Simulation summary

| Formula | Space group | Case | lab value | Functional | Remark | Result |
|---|---|---|---|---|---|---|
| HfZrN2 | P-6m2 | (11-20) surface, 4.7 Å film | - | PBE | - | WF 3.63 eV |
| In2AlP3 | No. 119 | (100) slab, 8.1 Å thick film | - | PBEsol | - | electron affinity χ 4.17 eV |
| TaAl | No. 65 | (010) slab, 6.3 Å thick film | - | PBE | - | WF 4.07 eV |
| WMo2Re2S10 | No. 8 | nanosheet, 1 monolayer | - | PBE+D3(BJ) | - | formation energy -0.69 eV/atom |
| hcp osmium | - | (10-10) slab, 11.8 Å thick film | work function 5.34 eV (single crystal, (10-10) face) | r²SCAN | - | WF 5.16 eV |
| TaMoSe3Te | No. 156 | point defect P_Se (site 1 of 3), 1 out of 12 | - | PET-OMAD-S (machine-learned potential) | doubtful: it includes the strain energy of another functional's geometry | energy of substitution 1.06 eV |
| titanium orthosilicate | No. 65 | - | - | PBE | - | harmonic average of the effective mass of holes over crystal directions 1.869 m_e; isotropic shear modulus μ (Hill approximation) 144.5 GPa; isotropic Young's modulus in the Voigt–Reuss–Hill (VRH) scheme 359.9 GPa; ν_H 0.245; longitudinal acoustic velocity (polycrystalline average) 10.17 km/s |
| BaNbSbO6 | P312 | - | - | revPBE | - | conduction-band effective mass 0.67 m_e |
| ordered Sb2S0.5Se1.5Te | No. 1 | point defect Vac_Se^{0} (site 3 of 3), cell size N_atoms = 30 | - | PBE0@PBE | - | calculated widest gap in the density of states around E_F 1.447 eV; calculated HOMO-LUMO energy gap ΔE_HL 1.447 eV |
| ScAuSi | No. 189 | - | - | r²SCAN | - | mean density of states in a window of roughly ±0.4 eV centred on E_F 0.225 states/eV per atom |
| trigonal tellurium | - | - | band gap 0.34 eV (hexagonal) | PBE+D3(BJ) | doubtful: the gap is so narrow that the bands may be crossed or inverted | calculated band gap E_g 0.14 eV |
| ordered Sn0.5Ge0.5 | No. 166 | - | - | PET-OMAD-S (machine-learned potential) | - | volume 28.8 Å³/atom |
| YRu3B2 | No. 191 | point defect Vac_Ru^{0}, 36-atom simulation cell, with respect to the elemental phases | - | PBEsol | - | formation enthalpy 2.65 eV |
| elemental mercury | - | (001)-oriented slab, slab thickness of about 8 Å | - | r²SCAN | - | calculated smallest direct gap 1.944 eV |
| RuIr3O8 | No. 12 | - | - | LDA | - | mean density of states in a window of roughly ±0.4 eV centred on E_F 0.452 states/eV per atom |
| LiGeTaO5 | No. 15 | - | - | r²SCAN | doubtful: it includes the strain energy of another functional's geometry | formation energy -2.53 eV/atom |
| ordered Sn0.5Si0.5O2 | No. 113 | (100) slab, 6.8 Å thick film | - | r²SCAN | - | IP 8.02 eV |
| brucite-type H2NiO2 | - | point defect Vac_Ni^{0}, biaxial ε_∥ = +0.75% on (0001), 45 atoms/cell | - | rev-vdW-DF2 | - | mean outward relaxation of the nearest neighbours around the defect 0.161 Å; max. displacement of host atoms 1.512 Å |
| FeCoNi | No. 156 | point defect Pt_Fe, 1 out of 9 | - | r²SCAN | - | mean density of states in a window of roughly ±0.4 eV centred on E_F 0.927 states/eV per atom; near-E_F spin polarization -70.95 %; total magnetic moment per cell 46.13 μ_B; maximum site-projected spin moment 2.914 μ_B |
| NaScSTe | R3m | - | - | HSE06 | - | calculated band gap E_g 1.39 eV |
| wurtzite indium(III) phosphide | No. 186 | (10-10) slab, 14.4 Å thick film | InP (P63mc): band gap 1.42 eV (nanostructure, 300 K, photoluminescence) | HSE06 | - | calculated smallest direct gap 1.721 eV |
| LaYRh6B2 | No. 123 | - | - | SevenNet-l3i5 (machine-learned potential) | - | isotropic shear modulus μ (Hill approximation) 37.91 GPa; isotropic Young's modulus in the Voigt–Reuss–Hill (VRH) scheme 106.0 GPa; elastic tensor component C11 251.4 GPa; elastic tensor component C12 131.7 GPa; elastic tensor component C13 135.2 GPa; elastic tensor component C33 254.1 GPa |
| ordered Si0.5Sn0.375Ge0.125 | No. 215 | - | - | r²SCAN | - | volume 25.7 Å³/atom |
| rock-salt InN | Fm-3m | neutral O interstitial, 32-atom cell, N-rich | - | r2SCAN+D4 | - | formation enthalpy 0.53 eV |